r2SCAN+rVV10 gives a neutral Cr interstitial in CrF3 (R-3c) (32-atom cell, F-rich) (remark: doubtful: it includes the strain energy of another functional's geometry) an E_f of 14.80 eV.
r²SCAN predicts that Ti2Rh5Cu2Al5 (#99) (remark: doubtful: it includes the strain energy of another functional's geometry) has an E_f of -0.84 eV atom⁻¹.
PBE+D3(BJ) gives an ordered AlP0.75As0.25(010) slab (#8) (t_film = 5.9 Å) an electron affinity (EA) of 5.16 eV.
PBE predicts that a neutral W vacancy (site 2 of 2) in W3Mo (P2/m) (32-atom cell) has a DOS within ~0.4 eV of EF of 0.528 states/eV per atom.
r²SCAN gives a 2D sheet of α-germanium monosulfide (3 layers thick) an E_vac − E_VBM of 5.10 eV. Experiment gives GeS (orthorhombic (GeS-type, Pnma)) an ionisation energy of 5.7 eV (photoemission).
PBE predicts that a NiAs-type chromium antimonide(10-10) slab (#194) (t_film = 13.9 Å) (remark: doubtful: a reported test of magnetic order or of stability may not show what is said of it) has a magnetization M of 1.43 μB per atom.
PBE predicts that LaFe2P2 (#139) has a V/N of 16.0 Å³/atom.
r²SCAN gives the Va_{Ge}^0 defect in indium germanate (#227) (supercell size: 44 atoms) a computed largest eigenvalue gap in the neighborhood of the Fermi level of 1.036 eV and a computed HOMO-LUMO energy gap ΔEHL of 0.037 eV. Experiment gives undoped In2Ge2O7 (C2/m) a band gap of 4.43 eV.